Be4Fe3O24Si6Zn5 (P1, No. 1)
functional: r²SCAN+U, at 300 K with vibrations
r2SCAN+U volume at room temperature including vibrational effects: 11.26 A^3/atom

CuRhO2 (P63/mmc)
functional: r²SCAN+U, at 300 K with vibrations
r2SCAN+U volume at room temperature including vibrational effects: 11.83 A^3/atom
experiment: CuRhO2 (R-3m): volume = 11.71 Å³/atom (diffraction)

Lu2Mo2O7 (I4_1/a, No. 88)
functional: r²SCAN+U, at 300 K with vibrations
r2SCAN+U volume at room temperature including vibrational effects: 12.24 A^3/atom